Calculated properties

Crystal  Symmetry  System  Theory  Remark  Result  expt.
CsAg2PS4  I-42m  -  GGA-PBEsol  -  density ρ 4.520 g/cm^3; mean distance to the closest neighbouring atom 2.342 Å; unit cell dimension a 6.620 Å; c-axis length 8.514 Å; mean distance d_avg of the 8 nearest atoms from the Cs site 3.362 Å  -
W2Se3I2Br2  No. 1  -  r2SCAN+rVV10  -  density ρ 6.191 g/cm^3; unit cell dimension a 7.593 Å; unit-cell edge length b 9.196 Å; c-axis length 9.475 Å  -
Cd3STe2  No. 44  -  r2SCAN meta-GGA  -  density ρ 5.447 g/cm^3; mean distance to the closest neighbouring atom 2.652 Å; unit cell dimension a 4.484 Å; unit-cell edge length b 13.47 Å; c-axis length 6.303 Å; mean distance d_avg of the 4 nearest atoms from the Cd site 2.747 Å  -
PbLaPSe  R3m  -  HSE06 hybrid DFT  -  density ρ 6.548 g/cm^3; mean distance to the closest neighbouring atom 2.965 Å; unit cell dimension a 4.287 Å; c-axis length 21.80 Å; mean distance d_avg of the 6 nearest atoms from the Pb site 3.158 Å  -
Lu2SbTe  No. 227  -  GGA-PBEsol  -  density ρ 9.264 g/cm^3; mean distance to the closest neighbouring atom 2.974 Å; unit cell dimension a 11.98 Å; mean distance d_avg of the 6 nearest atoms from the Lu site 2.995 Å  -
Mg7BeS6Se2  No. 156  -  HSE06 hybrid DFT  -  density ρ 2.448 g/cm^3; mean distance to the closest neighbouring atom 2.400 Å; unit cell dimension a 3.981 Å; c-axis length 26.16 Å; mean distance d_avg of the 4 nearest atoms from the Be site 2.297 Å  -
alpha-cristobalite GeO2  P41212  -  GGA-PBEsol  -  density ρ 3.899 g/cm^3; mean distance to the closest neighbouring atom 1.753 Å; unit cell dimension a 4.981 Å; mean distance d_avg of the 4 nearest atoms from the Ge site 1.754 Å  a = 4.99, c = 7.06 Å (α-cristobalite type); GeO2 (tetragonal, P42/mnm): density 6.239 g/cm³ (298 K)
SnCd2Pb2Se5  No. 12  -  HSE06 hybrid DFT  -  density ρ 7.263 g/cm^3; mean distance to the closest neighbouring atom 2.899 Å; unit cell dimension a 13.95 Å; unit-cell edge length b 4.217 Å; c-axis length 10.31 Å; angle β between the conventional lattice vectors a and c 119.6 degrees  -
AuCoBa2  No. 160  -  r2SCAN meta-GGA  -  density ρ 5.894 g/cm^3; mean distance to the closest neighbouring atom 2.977 Å; unit cell dimension a 4.475 Å; c-axis length 25.85 Å; mean distance d_avg of the 3 nearest atoms from the Co site 2.584 Å  -
Al3Pd2  No. 194  -  GGA-PBEsol  -  density ρ 5.807 g/cm^3; mean distance to the closest neighbouring atom 2.506 Å; unit cell dimension a 3.870 Å; c-axis length 12.95 Å; mean distance between the Al site and its first-shell neighbors 2.616 Å  Al3Pd2 (P-3m1): density 6.132 g/cm³ (X-ray)
BiIn2  No. 225  -  r2SCAN meta-GGA  -  density ρ 7.019 g/cm^3; mean distance to the closest neighbouring atom 3.230 Å; unit cell dimension a 7.460 Å; mean distance d_avg of the 8 nearest atoms from the Bi site 3.230 Å  -
ReCoSr2O6  No. 87  -  r2SCAN meta-GGA  doubtful  density ρ 7.001 g/cm^3; mean distance to the closest neighbouring atom 2.070 Å; unit cell dimension a 5.530 Å; c-axis length 8.011 Å; mean distance d_avg of the 6 nearest atoms from the Co site 2.042 Å  a = 5.563, c = 7.952 Å (powder, neutron diffraction)
Cu3AsSe4  No. 215  -3% [001] uniaxial strain  r2SCAN meta-GGA  -  density ρ 5.662 g/cm^3; mean distance to the closest neighbouring atom 2.390 Å; minimum first-shell coordination distance d_min of As 2.478 Å; longest As bond length in the first coordination shell 2.478 Å; average lateral strain 1.205 %  unstrained Cu3AsSe4 (sphalerite): density 5.61 g/cm³ (experimental)
V2CoS6  No. 12  -  r2SCAN+D3(BJ)  -  density ρ 3.816 g/cm^3; mean distance to the closest neighbouring atom 2.279 Å; unit cell dimension a 14.66 Å; unit-cell edge length b 3.205 Å; c-axis length 6.970 Å; angle β between the conventional lattice vectors a and c 110.3 degrees  -
Mg4PbSSe4  No. 160  -  r2SCAN meta-GGA  -  density ρ 5.032 g/cm^3; mean distance to the closest neighbouring atom 2.748 Å; unit cell dimension a 3.907 Å; c-axis length 48.85 Å; mean distance d_avg of the 6 nearest atoms from the Mg site 2.725 Å  -
RhPt6Co4Fe  No. 25  -  GGA-PBEsol  -  density ρ 16.32 g/cm^3; mean distance to the closest neighbouring atom 2.626 Å; unit cell dimension a 2.675 Å; unit-cell edge length b 5.337 Å; c-axis length 11.16 Å; mean distance d_avg of the 12 nearest atoms from the Rh site 2.691 Å  -